Q: What does DFT (PBEsol) give for Sr2ZrRuO6 (strontium zirconium ruthenium oxide) (I4/m) (+2.4% biaxial strain in the (001) plane)?
A: The N(E) within ~0.2 eV of EF is 0.272 states/eV per atom, the DOS spin polarization near EF is -91.73 %, the max. atomic spin moment ms is 1.394 μB, the elastic strain energy is 14.32 meV atom⁻¹ and the ⟨σ∥⟩ (tension positive) is 7.465 GPa.

Task: estimate the DFT (PBE) result for Au2I3 (gold iodide) (R-3c).
Answer: V/N 33 Å³ per atom

Q: What does DFT (PBEsol) give for Zn2GeSiN4 (P2_1) (+6.75% shear strain between [001] and [010])?
A: The harmonic average of the effective mass of holes over crystal directions is 0.684 m₀, the elastic strain energy is 15.12 meV atom⁻¹ and the stress in shear is 6.631 GPa.

Task: estimate the DFT (PBE) result for intermetallic MgPt2 (Fd-3m).
Answer: ρ 13.05 g/cm^3, average distance from each atom to its closest neighbor 2.804 Å, cell parameter a 7.500 Å and average distance from the Mg site to its 16 nearest neighbors 3.144 Å

Task: estimate the WC result for Ir (Fd-3m).
Answer: V/N 15 Å³ per atom
In the lab, Ir (Fm-3m) shows a volume of 14.15 Å³/atom (diffraction).

Task: estimate the r2SCAN meta-GGA result for In3AlGa2N6 (indium aluminum gallium nitride) (P31m).
Answer: effective mass of electrons 0.12 m₀

Task: estimate the PBE+SOC result for B2 OsSi (+1.5% shear strain between [110] and [001]).
Answer: calculated bandgap energy 0.0 eV
In experiments on unstrained OsSi (cubic, P213), the band gap is 0.34 eV.

Task: estimate the DFT (PBE) result for Cr8PdSi2Sb4 (I-42m).
Answer: V/N 15 Å³ per atom

Q: What does r²SCAN+D3(BJ) give for Mo2SSe2Te (Cm)?
A: The E_form is -0.7 eV atom⁻¹.

Task: estimate the GLLB-SC result for Mo2S3Se (P3m1) (-3% uniaxial strain along [0001]).
Answer: calculated bandgap energy 0.9 eV
In experiments on Mo2S3Se (alloy, P63/mmc), the optical gap is 1.79 eV (1 layer, photoluminescence).

Q: What does r2SCAN meta-GGA give for FeNiB2 (iron nickel boride) (Amm2)?
A: The net spin moment is 0.4 μ_B/atom.

Q: What does DFT-LDA give for Ge4SSe2Te (Pm) (-3% uniaxial strain along [010])?
A: The calculated smallest direct gap is 0.855 eV.

Task: estimate the r2SCAN meta-GGA result for zinc-blende AlP.
Answer: V/N 21 Å³ per atom

Q: What does PBE+D3(BJ) give for MoReS3Se (P3m1) (+1.5% biaxial strain in the (0001) plane)?
A: The V/N is 18 Å³ per atom.

Task: estimate the DFT (PBEsol) result for BaSrTi2O6 (barium strontium titanium oxide) (Cm) (+4.5% biaxial strain in the (001) plane).
Answer: lowest q = 0 optical phonon frequency ν_opt (minus sign if imaginary) 73.36 cm-1, one-third of the trace of the high-frequency dielectric tensor 5.414 and isotropically averaged refractive index n(λ → ∞) 2.327
In experiments on Ba0.5Sr0.5TiO3 (alloy, Pm-3m), the electronic permittivity is 5.43 (298 K, square of refractive index, film deposited at 25% OMR, refractive index squared) and the refractive index is 2.37 (film, at 600 nm, 298 K).

Q: What does DFT (PBE) give for Cu2GeO2 (C2/c)?
A: The calculated bandgap energy is 1.0 eV.